Calculated properties

compound; symmetry; experimental value; functional; remark; atomic volume [Å^3/atom]
tetragonal Mn₃O₈Ta₂; No. 88; volume = 11.81 Å³/atom (100 K, diffraction); optB86b-vdW; -; 11.9
D022 Pd₃Ta; -; volume = 15.01 Å³/atom (diffraction); rVV10; -; 15.9
defect stannite HgIn₂Te₄; -; HgIn2Te4 (I-4): volume = 33.81 Å³/atom (diffraction); r2SCAN+rVV10; -; 35.0
antifluorite lithia; -; volume = 8.26 Å³/atom (diffraction); DFT (r2SCAN); -; 8.0
stannite CZGSe; No. 121; volume = 21.73 Å³/atom (diffraction); B3LYP; -; 23.3
monoclinic Ga₄S₇Sn; No. 7; volume = 22.91 Å³/atom (293 K, diffraction); BLYP; -; 26.3
tetragonal Cs₂PdSe₈; No. 142; -; DFT (r2SCAN); -; 34.7
orthorhombic CuRbSe₃Zr; No. 63; -; optB88-vdW; -; 25.4
orthorhombic LaGaO3; Pnma; volume = 11.74 Å³/atom (diffraction); revTPSS; -; 11.9
spinel CoCr2O4; Fd-3m; volume = 10.34 Å³/atom (diffraction); LAK; -; 10.6
orthorhombic KNb₃O₈ (potassium triniobate); No. 63; volume = 14.91 Å³/atom (diffraction); r2SCAN0; -; 14.9
tetragonal BaCuFSe; No. 129; -; DFT (r2SCAN); -; 20.4
γ′-tetrairon nitride; No. 221; Fe4N (P-43m): volume = 10.89 Å³/atom (diffraction); HSEsol; -; 10.8
Cs3Bi2Br9; P-3m1; volume = 38.79 Å³/atom (diffraction); r2SCAN+rVV10; -; 37.8
orthorhombic Ga₂GeNa₂S₆; No. 43; volume = 23.31 Å³/atom (293 K, diffraction); r2SCANh; -; 23.7
monoclinic Hg₃Te₄Tl₂; No. 15; volume = 31.42 Å³/atom (293 K, diffraction); BLYP; it relaxed far from the starting structure; 55.6